DFT results

crystal & symmetry & method & volume [Å³/atom] & expt. \\
\hline
L12 Cu3Al & Pm-3m & r2SCAN & 12.1 & - \\
FeCr2O4 & I41/amd & r²SCAN+U & 10.6 & FeCr2O4 (Fd-3m): volume = 10.50 Å³/atom (diffraction) \\
MoPr2B2O9 & P-1, no. 2 & r²SCAN+rVV10 & 12.7 & volume = 12.74 Å³/atom (291 K, diffraction) \\
BaZnCl4 & Pnna & HSE06+D3 & 27.6 & BaZnCl4 (Pbcn): volume = 28.37 Å³/atom (diffraction) \\
Ta2CoZn2O8 & C2/c, no. 15 & r2SCAN & 12.3 & - \\
In2CaSb2 & P6_3/mmc, no. 194 & r²SCAN+rVV10 & 31.7 & - \\
Ca3Al2O6 & R3c & HSE06 & 13.5 & Ca3Al2O6 (Pm-3m): volume = 13.43 Å³/atom (diffraction) \\
FeCaSrO3Cl & P4/nmm, no. 129 & r2SCAN & 14.9 & - \\
V2O5 (divanadium pentoxide) & Pmmn, no. 59 & HSE06 & 13.8 & volume = 12.65 Å³/atom (diffraction) \\
Sn2CdBeP4 & I-4, no. 82 & r²SCAN+rVV10 & 22.3 & - \\
ZnCd2Se3 & Imm2, no. 44 & r²SCAN+rVV10 & 26.2 & - \\
Zn2As2O7 (zinc pyroarsenate) & C2/m, no. 12 & r2SCAN & 11.9 & Zn2As2O7 (C2/c): volume = 12.13 Å³/atom (240 K, diffraction) \\
wurtzite MgO & P63mc & HSE06 & 11.8 & MgO (Fm-3m): volume = 9.34 Å³/atom (diffraction) \\
cubic zinc monosulfide & - & r²SCAN+rVV10 & 19.4 & volume = 19.78 Å³/atom (diffraction) \\
Ag2NiMnO4 & P2/c & r²SCAN+U & 11.8 & - \\
Pd5Se4 & P21/c & r2SCAN & 18.8 & - \\